Task: estimate the r2SCAN+rVV10 result for Na_i in ordered Mg0.75Cd0.25Te (P-4m2) (remark: may include the filling of a band).
Answer: binding energy (BE) of one additional Na atom -0.79 eV and single-Na insertion potential -0.79 V

Q: What does r2SCAN+rVV10 give for a (331)-oriented surface of ordered In0.75Al0.25Sb (P-43m)?
A: The surface energy γ is 0.7 J/m^2.

Task: estimate the r2SCAN+rVV10 result for Ag2 Cd1 Ge1 S4 (Pc).
Answer: magnetization M 0.0 μB/atom

Q: What does DFT (r2SCAN) give for Cu1 Ni2 O4 (I41/amd)?
A: The enthalpy of formation is -1.0 eV/atom.

Q: What does r2SCAN+rVV10 give for a (130)-oriented surface of Cl4 F1 U1 (I4/m)?
A: The surface energy γ is 0.1 J/m^2.

Task: estimate the r2SCAN+rVV10 result for Au1 Bi6 Pd3 Sb2 (R-3).
Answer: enthalpy of formation -0.2 eV/atom

Task: estimate the DFT (r2SCAN) result for P64 S1 V15 (C2).
Answer: largest site-resolved magnetic moment 1.70 Bohr magnetons and magnetisation μ0M 0.03 T

Q: What does DFT (r2SCAN) give for the (0001) surface of Ca2Ni6P3 (P-62m)?
A: The r2SCAN-calculated energy of nondissociative adsorption of CH4 is -0.16 eV.

Q: What does BEEF-vdW, on RPBE's structures give for a (10-17)-oriented surface of C3 Cr2 Ta2 (R-3m) (slab: large)?
A: The H adsorption energy (BEEF-vdW) is -0.50 eV.

Q: What does r2SCAN+rVV10 give for CdInAsS (Pca21)?
A: The modulus of elasticity in shear is 22 GPa and the Young's modulus is 58 GPa.

Q: What does hybrid DFT (HSE06) give for As2 O1 Sr4 (I4/mmm)?
A: The computed energy gap is 1.8 eV.

Q: What does G₀W₀@r2SCAN give for Hg1 K2 Se4 Sn1 (I-42m) (start: r²SCAN)?
A: The minimum direct G0W0 band gap (r2SCAN starting point) is 2.89 eV and the direct QP gap minus fundamental QP gap (G_0W_0 from r2SCAN) is 0.03 eV.

Task: estimate the DFT (r2SCAN) result for palladseite (Pd17Se15).
Answer: magnetization M 0.0 μB/atom

Task: estimate the r2SCAN+rVV10 result for a (100)-oriented surface of As1 Cu1 Te1 (Pnma).
Answer: surface energy γ 0.5 J/m^2

Q: What does hybrid DFT (HSE06) give for ordered GaTe0.25Se0.75 (P63mc)?
A: The computed energy gap is 1.5 eV.

Q: What does r2SCAN+rVV10 give for Hg1 S3 Zn2 (Cc)?
A: The computed energy gap is 1.4 eV.

Q: What does DFT (r2SCAN) give for B2 Ge1 Ni1 O6 (R-3)?
A: The enthalpy of formation is -2.1 eV/atom.

Task: estimate the r2SCAN+rVV10 result for a (100)-oriented surface of F6 Sr1 U1 (Fm-3m).
Answer: VBM depth below vacuum 4.7 eV

Q: What does DFT (LDA) give for ζ-Fe2N-type divanadium carbide?
A: The modulus of elasticity in shear is 133 GPa and the Young's modulus is 344 GPa.

Q: What does DFT (r2SCAN) give for 1T-lithium titanium disulfide?
A: The density is 3.06 g/cm^3, the signed distance to the hull of all other phases (positive above) is -31 meV per atom, the atomisation energy per atom is 4.68 eV/atom and the DOS(EF) is 0.31 per eV per atom.

Q: What does DFT (r2SCAN) give for Ca3V2O8 (calcium orthovanadate) (C2/m)?
A: The enthalpy of formation is -3.1 eV/atom.
Experiment gives Ca3V2O8 (R3c) a formation enthalpy of -3780 kJ/mol (298 K, thermochemical tables).

Q: What does DFT (r2SCAN) give for La1 O6 Tl3 (P21/m)?
A: The density is 9.78 g/cm^3, the signed distance to the hull of all other phases (positive above) is 41 meV per atom and the atomisation energy per atom is 4.19 eV/atom.

Q: What does DFT (r2SCAN) give for a (110)-oriented surface of Al11 Mg17 Sn1 (Cm)?
A: The r2SCAN-calculated energy of nondissociative adsorption of NH3 is -0.91 eV.

Task: estimate the r2SCAN+rVV10 result for Cd1 Cu2 S4 Si1 (Pc).
Answer: modulus of elasticity in shear 29 GPa and Young's modulus 79 GPa